DFT results

Measurements on bulk GaSb (zincblende, F-43m) find a band gap of 0.67 eV (300 K). Within DFT-PBE, the (110) surface of zinc-blende GaSb in F-43m (6.6 Å film) is found to have a calculated Eg of 0.1 eV.

Within PBE+D3(BJ), NbW3S4Se4 in Pm (remark: doubtful) is found to have an average DOS within approximately ±0.4 eV of the Fermi level of 0.254 states/eV per atom.

Within DFT-PBEsol, MnFeRh₂ in Fm3̄m, cubic is found to have a ν (Hill average) of 0.295, a polycrystalline longitudinal sound velocity of 5.743 km s⁻¹, an aggregate shear-wave velocity VS of 3.096 km s⁻¹ and a ΘD (elastic) of 434.5 K.

Sn₄Ge₁₀SiC in Pm, monoclinic was studied in PET-OMAD-S (machine-learned potential), where its highest Γ-point phonon frequency of the simulation cell equals 501.2 1/cm.

When ZrO2 (phase not stated) is measured, the electron affinity is 2.5 eV. The (001) surface of monoclinic ZrO2 in P21/c (10.6 Å film) was studied in HSEsol (remark: doubtful: the cells may differ in a second way, such as a distortion that only some of them made, so their differences needn't come from the stated change), where its electron affinity (EA) equals 2.8 eV.

The (110) surface of Fe in Fm-3m (6.0 Å film) was studied in DFT-PBEsol (remark: doubtful), where its average DOS within approximately ±0.2 eV of the Fermi level equals 1.972 states/eV per atom.

Experiment gives ScAg (Pm-3m) a volume of 19.86 Å³/atom (diffraction). Within PET-OMat-S (machine-learned potential), B2 ScAg in Pm-3m is found to have an atomic volume of 20 Å3/atom.

The (110) surface of TiSnS4 in Imma (10.0 Å film) was studied in DFT-PBE (remark: doubtful: it includes the strain energy of another functional's geometry), where its γ_surf equals 0.3 J/m^2.

Within DFT-HSE06, SnSb₂Te₄ in R3̄m, rhombohedral is found to have a calculated smallest direct gap of 0.322 eV.

MgZn₃S₃Te in P3m1, trigonal was studied in DFT-PBEsol, where its unit cell dimension a equals 3.971 angstrom and its unit-cell edge length c equals 12.96 angstrom.

Within PET-MAD-S 1.6 (machine-learned potential), ordered Ta₀.₅Nb₀.₅C in P6̄m2, hexagonal is found to have an atomic volume of 12 Å3/atom.

Within HSE06@PBE, CdHg₂Zn₅S₈ in Pm, monoclinic is found to have a calculated Eg of 2.1 eV.

Within WC, a PtTe(112̄0) slab in R3̄m, rhombohedral (7.9 Å film) is found to have an electron work function of 4.9 eV.

Within PET-MAD-S 1.6 (machine-learned potential), Cd₃SSe₂ in Cm, monoclinic is found to have an atomic volume of 28 Å3/atom.

Within PBE+D3(BJ), W₃VS₈ in Pmm2, orthorhombic is found to have an atomic volume of 17 Å3/atom.

N substituting for O (next to 2 Si and 1 Ti) in TiGeSi2O8 in Immm (1 in 24) was studied in DFT-PBEsol, where its net spin magnetization integrated over the cell equals 1 μ_B and its largest local magnetic moment (spin contribution) equals 0.543 μ_B.

Within DFT (LDA), a sheet of SrBiS2F in P4/nmm (1 layer) is found to have an electron affinity (EA) of 4.7 eV.

Nitrogen-site oxygen in In₃NPAs in P3m1, trigonal (1 in 4) was studied in DFT-PBE, where its average DOS within approximately ±0.4 eV of the Fermi level equals 0.117 states/eV per atom.

In the lab, ZrOs (Pm-3m) shows a = 3.263 Å (diffraction). Within DFT-PBE, CsCl-type ZrOs is found to have a unit cell dimension a of 3.282 angstrom.

The (11-20) surface of AlBN2 in R3m (7.2 Å film) was studied in HSE06@PBE, where its ionization potential (IP) equals 5.8 eV.

Within DFT-PBE, Ba₂Sr₄PbSnO₂ in P4̄m2, tetragonal (remark: doubtful: it includes the strain energy of another functional's geometry) is found to have an E_mix (ref. Sr₆PbSnO₂ and Ba₆PbSnO₂, both P4/mmm) of 20.17 meV per atom.

Si₃Ge₂C₇ in Cm, monoclinic was studied in DFT-r2SCAN, where its mass per unit volume equals 3.832 g/cc, its average nearest-neighbor distance ⟨dNN⟩ equals 1.714 angstrom, its unit cell dimension a equals 13.02 angstrom, its b lattice parameter equals 2.820 angstrom, its unit-cell edge length c equals 7.532 angstrom and its lattice parameter β (conventional cell) equals 100.7 °.

The (001) surface of In in Im-3m (9.3 Å film) was studied in DFT (LDA) (remark: doubtful), where its average DOS within approximately ±0.2 eV of the Fermi level equals 0.480 states/eV per atom.

Within PBE+D3(BJ), a CdZnSeTe(112̄0) slab in P3m1, trigonal (6.5 Å film) is found to have an ionization potential (IP) of 5.4 eV.

Within PET-OMat-S (machine-learned potential), a neutral vacancy on the aluminum sublattice (site 1 of 3) in ordered Ga₀.₂₅Al₀.₇₅N in P3m1, trigonal (32-atom cell, from the pure elements) is found to have a formation energy of 8.9 eV.

An atomically thin sheet of ordered In₀.₅Ga₀.₅Se in P3̄m1, trigonal (3 layers) was studied in HSE06@PBE, where its calculated smallest direct gap equals 1.513 eV.

Experimentally, Ta (bcc, Im-3m) has a mean surface energy of 2.9 J/m² (value for 0 K). Within DFT-PBE, a Ta(110) slab in Im3̄m, cubic (13.9 Å film) (remark: doubtful: it includes the strain energy of another functional's geometry) is found to have a γ_surf of 2.3 J/m^2.

Within DFT-r2SCAN, Sc₄Pd₃PtSb₄ in P4̄3m, cubic (remark: doubtful: the gap is so narrow that the bands may be inverted) is found to have an average electron effective mass of 0.61 m₀.

MoReNi₄ in C2/m, monoclinic was studied in PET-OMat-S (machine-learned potential), where its atomic volume equals 12 Å3/atom.

B₄Sb₃As in P4̄3m, cubic was studied in DFT-PBEsol, where its E_form equals 0.3 eV per atom.

Sn4Se7S in P1 was studied in PET-MAD-S 1.6 (machine-learned potential), where its E_form equals -0.4 eV per atom.

The (11-20) surface of TaMoC2 in P-6m2 (4.4 Å film) was studied in DFT (LDA), where its electron work function equals 4.5 eV.